Crystal  Space group  System  experiment  Functional  Remark  Result
Cu2CoMnO4  I-4m2  +1% biaxial strain in the (001) plane, other dimensions held  -  PBEsol  -  mean distance to the nearest neighbour 1.984 Å; shortest distance from Co to its first shell of neighbours 1.937 Å; longest distance from Co to its first shell of neighbours 2.072 Å
Ga5P2As3  Imm2  -2% axial strain in the [010] direction  -  PBEsol  -  energy relative to the unstrained cell 3.513 meV/atom; uniaxial stress, positive in tension -2.553 GPa
PtAuIn2Ge2  R-3m  -  -  SevenNet-l3i5 (machine-learned potential)  -  shear modulus (Hill average) 10.28 GPa; Young's modulus (Hill average) 29.28 GPa; elastic constant C11 86.83 GPa; elastic constant C12 61.47 GPa; elastic constant C13 55.75 GPa; elastic constant C33 68.98 GPa
Mn2SbCd  P-6m2  -  -  r²SCAN  -  net magnetic moment 2.00 μB per atom
NaScSn2O6  C2/m  -  -  PBE  -  volume 14.8 Å³ per atom
Sn2S3Se  P3m1  -  -  PBE+D3(BJ)  without LO-TO splitting  highest zone-center phonon frequency 336 cm⁻¹
LuSc5Ta2O14  C2  +3.6% biaxial strain parallel to (001), zero out-of-plane strain  -  PET-MAD-S 1.6+D3(BJ) (machine-learned potential)  -  energy relative to the unstrained cell 29.86 meV/atom; mean in-plane stress, positive in tension 10.46 GPa
BiSbSeTe2  -  isolated sheet  -  PBE  -  ionization potential 5.20 eV
RuCoNi2Si8  Cm  -  -  r²SCAN  -  density of states within about 0.4 eV of the Fermi level 0.253 states/eV per atom
TiCu2Al  P4mm  -  -  EAM (force field)  doubtful: it relaxed to a cell whose proportions differ from the given one's by over 8%  lowest optical phonon at the zone centre (negative if imaginary) 151.4 cm⁻¹
CuAu-ordered copper indium ditelluride  P-4m2  -  -  PBE  -  lowest optical phonon at the zone centre (negative if imaginary) 44.70 cm⁻¹
B4N3P  Cm  -  -  PET-OMat-S (machine-learned potential)  without LO-TO splitting  highest zone-center phonon frequency 1079 cm⁻¹
Cu3Au-type Ni3Mn  -  -  volume 11.60 Å³/atom (diffraction)  MEAM (force field)  -  volume 11.3 Å³ per atom
Hf2Ta3Nb2C7  I4mm  (001) in-plane biaxial strain of +2%  -  PBEsol  -  density of states within about 0.4 eV of the Fermi level 0.314 states/eV per atom; energy relative to the unstrained cell 20.14 meV/atom; mean in-plane stress, positive in tension 13.59 GPa
Pb2SSe  Amm2  -  -  r²SCAN+rVV10  doubtful: it includes the strain energy of another functional's geometry  formation energy -0.68 eV per atom
ScHf2TaO8  I-4  (001) in-plane biaxial strain of +1%  -  PBEsol  -  mean electron effective mass 1.69 electron masses
Sc2ZnO4  R3m  -  -  MACE-MPA-0 (machine-learned potential)  -  shear modulus (Hill average) 55.48 GPa; Young's modulus (Hill average) 147.8 GPa; elastic constant C11 238.9 GPa; elastic constant C12 140.1 GPa; elastic constant C13 89.31 GPa; elastic constant C33 216.5 GPa
HfTiN2  P-6m2  -1% axial strain in the [1-100] direction  -  CHGNet 0.3.0 (machine-learned potential)  -  energy relative to the unstrained cell 0.504 meV/atom; uniaxial stress, positive in tension -1.636 GPa
MgGeO2  C2/m  at p = 20 GPa  -  rev-vdW-DF2  doubtful: the k-points may have missed a band edge, or a crossing of bands  mean electron effective mass 0.55 electron masses
AsNbO4  Pnna  -  -  PBE  -  volume 13.9 Å³ per atom
Ag3Sn  Pm-3m  -  -  SevenNet-l3i5 (machine-learned potential)  -  bulk modulus 74 GPa
NiCu2Li  P4/mmm  -  -  PBEsol  -  formation energy 0.01 eV per atom
B2 CdY  Pm-3m  -  volume 25.72 Å³/atom (diffraction)  optB88-vdW  -  volume 26.3 Å³ per atom
GaAlNAs  P3m1  +2% biaxial strain in the (0001) plane, other dimensions held  -  PBEsol  -  mean distance to the nearest neighbour 2.078 Å; shortest distance from Ga to its first shell of neighbours 2.163 Å; longest distance from Ga to its first shell of neighbours 2.163 Å
lanthanum yttriate (LaYO3)  P3m1  -3.6% biaxial strain parallel to (0001), zero out-of-plane strain  -  PBEsol  -  computed band gap 4.13 eV
InGa3Se2S2  P3m1  -  -  LDA  -  computed smallest direct gap 0.758 eV
Cd2GeSiO6  R3  -  -  PBEsol  -  computed band gap 2.05 eV
Mg3ScGaO6  R3m  +0.75% shear deformation between [1-100] and [0001]  -  r²SCAN  -  computed band gap 3.30 eV
GaGeSbTe4  I-4m2  -  -  HSEsol  -  computed band gap 0.00 eV
HfZr3S8  P-4m2  at p = 6 GPa  -  HSE06@PBE  -  computed band gap 1.55 eV
Ca2In2O5  Ima2  (001) in-plane biaxial strain of +0.5%  -  MACE-MPA-0 (machine-learned potential)  -  energy relative to the unstrained cell 0.462 meV/atom; mean in-plane stress, positive in tension 0.997 GPa
Zn4HfSiO8  I-4  -  -  MACE-MPA-0 (machine-learned potential)  -  volume 12.9 Å³ per atom